Calculated properties

Within Stillinger-Weber (force field), hexagonal CdTe is found to have a wavenumber of the lowest-lying optical phonon at the Brillouin zone centre (negative if imaginary) of 53.37 1/cm.

Hf₆AlBSb [P-6] was studied in PBE, where its enthalpy of formation equals -0.44 eV atom⁻¹.

B3 MgSe was studied in AM05, where its enthalpy of formation equals -1.21 eV atom⁻¹. In experiments on MgSe (NaCl type (B1), Fm-3m), the formation enthalpy is -272 kJ/mol (298 K).

Within r²SCAN, a freestanding sheet of TiPt₂S₂Se₄ is found to have a hole effective mass (harmonic mean over directions) of 0.346 m₀.

In₄GaAs₂Sb₃ [I-4m2] was studied in PBEsol, where its average volume per atom equals 31.1 Å³/atom.

Al4C2Ge [R3m] was studied in LAK, where its DOS within ~0.2 eV of EF equals 0.218 states/eV per atom.

Within PBEsol, a freestanding sheet of Mo₂SSe₃ (+4% uniaxial strain along a shortest lattice vector, other dimensions held) is found to have a calculated electronic band gap of 1.21 eV.

RhSn [P63/mmc] was studied in PBE, where its average volume per atom equals 19.6 Å³/atom. In experiments on RhSn (P213), the volume is 16.90 Å³/atom (diffraction).

Within r²SCAN, a freestanding sheet of ZrMoS₄ is found to have an EA of 6.27 eV.

In₃PAs₂ [P3m1] (-1% uniaxial strain along [0001]) was studied in HSE06, where its calculated min. direct gap equals 0.262 eV. As measured, unstrained In3PAs2 (alloy, F-43m) has a band gap of 0.7 eV (0 K, transmission edge and photoluminescence).

Within PBEsol, MgCd₂ZnS₄ [P3m1] (+2% uniaxial strain along [1-100]) is found to have a hole effective mass (harmonic mean over directions) of 0.446 m₀, an E(ε) − E(0) of 1.453 meV atom⁻¹ and a uniaxial normal stress (compression negative) of 1.112 GPa.

ZnMn [Pm-3m] was studied in PBEsol, where its average volume per atom equals 12.7 Å³/atom. In experiments on it, the volume is 14.47 Å³/atom (diffraction).